Computed values

ZnO [P3m1, No. 156] / DFT (LDA) / computed band gap: 0.68 eV [expt.: ZnO (P63mc): band gap = 3.24 eV (powder, diffuse reflectance)]
CsCl-type RuTi, -1% strain applied along the [111] axis / hybrid DFT (HSE06) / volume per atom: 14.1 Å³/atom [expt.: unstrained RuTi (Pm-3m): volume = 14.47 Å³/atom (diffraction)]
BiWTi2Zr4 [Amm2, No. 38] / r²SCAN+SOC / density of states within about 0.2 eV of the Fermi energy: 0.782 states/eV per atom
Zn3MgSe4 [Cc, No. 9] / hybrid DFT (HSE06) / enthalpy of formation: -1.00 eV atom⁻¹
CH7Ga3O [P-1], -3.6% biaxial strain in the (010) plane / PBEsol+D3(BJ) / computed minimum direct band gap: 2.642 eV
AuSbS2 [Pnma, No. 62] / M06-SX / optical absorption threshold at 10 per micron: 2.309 eV / R(589 nm): 37.28 % / real part of the complex refractive index at 589 nm: 4.129 / extinction coefficient κ (λ = 589 nm): 0.163 / real part of the complex refractive index at 193 nm: 2.004 / extinction coefficient κ (λ = 193 nm): 1.975
Ir8Te5S7 [P1, No. 1] / PBE0-1/3 / computed band gap: 1.68 eV
Ti4GaC3 [P63/mmc], -2% biaxial strain in the (0001) plane / PET-OMAD-S (machine-learned potential) / energy relative to the unstrained structure: 11.41 meV atom⁻¹ / direction-averaged in-plane stress σ_ip (positive for tension): -7.863 GPa
VF3 [Pm-3m, No. 221], AFM ↑↑↓↓ / hybrid DFT (HSE06) / largest on-site spin moment: 1.536 Bohr magnetons
Mg3Y4Co2 [P2/m], +1.5% uniaxial strain along [100] / DFT (r2SCAN) / density of states within about 0.2 eV of the Fermi energy: 0.774 states/eV per atom / energy relative to the unstrained structure: 0.506 meV atom⁻¹ / axial stress under uniaxial loading (tensile positive): 0.519 GPa
BI3 [P63/m], at 8 GPa / PET-OMat-S+D3(BJ) (machine-learned potential) / bulk modulus B: 47 GPa
PbSnV6 [Pm-3, No. 200] / SevenNet-0 (machine-learned potential) / enthalpy of formation: 0.11 eV atom⁻¹